Simulation summary

| formula | symmetry | functional | remark | result | expt. |
|---|---|---|---|---|---|
| potassium molybdenum oxide K2Mo3O10 | C2/c | BLYP | - | atomic volume 18.8 A^3/atom | volume 16.02 Å³/atom (diffraction) |
| rhombohedral BiFeO3 | R3c | PBEsol | in its own antiferromagnetic order | net spin moment 0.00 μB per atom | BiFeO3 (perovskite): saturation moment per atom 0.01 μB (in a saturating field, 5 K, weak ferromagnetism of canted antiferromagnet, epitaxial film, SQUID magnetometry) |
| rhombohedral LiNbO3 | R3c | HSE06 | of the electrons alone, at long wavelengths | refractive index n 2.13; birefringence Δn 0.0637 | refractive index 2.29 (at 600 nm), size of the birefringence 0.0898 (single crystal, at 650 nm) |
| wurtzstannite Cu2CdGeS4 | - | RPBE | - | formation energy per atom -0.37 eV atom⁻¹ | - |
| Nb2SnC MAX phase | P63/mmc | PBE0 | - | second-order elastic constant C33 302 GPa; second-order elastic constant C44 129 GPa; second-order elastic constant C66 94.0 GPa | - |
| tetragonal KBH4 | - | B3LYP | - | formation energy per atom -0.48 eV atom⁻¹ | KBH4 (Fm-3m): formation enthalpy -54.4 kcal/mol (298 K, solution calorimetry) |
| TiNiSb | F-43m | LDA | - | formation energy per atom -0.56 eV atom⁻¹ | - |
| barium nickel fluoride BaNiF4 | Cmc2_1 | PBEsol | in its own antiferromagnetic order | net spin moment 0.00 μB per atom | - |
| olivine Co2SiO4 | - | HSEsol | - | bulk modulus B0 159 GPa | bulk modulus 147.1 GPa (298 K, isothermal) |
| zero-dimensional perovskite Cs4PbBr6 | R-3c | PBE | the highest of several in any direction | ωLO(Γ) 119 cm^-1 | - |
| chromium fluoride CrF2 | P2_1/c | r²SCAN | - | calculated Eg^dir 1.56 eV | - |
| chalcopyrite ZnGeP2 | I-42d | r²SCAN | - | unit-cell parameter a 5.450 Å; c-axis length 10.734 Å | a = 5.465, c = 10.771 Å (chalcopyrite) |
| barium lanthanum zinc oxide BaLa2ZnO5 | I4/mcm | r2SCAN0 | - | calculated energy band gap 5.72 eV | optical gap 4.7 eV (roughly, from a Tauc plot for an indirect gap, at an unstated temperature, by diffuse reflectance, on a powder) |
| nickel phosphide Ni3P | I-4 | RPBE | - | Ni spin moment 0.00 μB | - |
| Nd3Ga3Ge2O10S3 | P-62c | r2SCAN0 | - | formation energy per atom -2.43 eV atom⁻¹ | - |
| monazite CePO4 | - | r2SCAN0 | - | second-order elastic constant C33 197 GPa; second-order elastic constant C44 54.2 GPa; second-order elastic constant C66 50.0 GPa | - |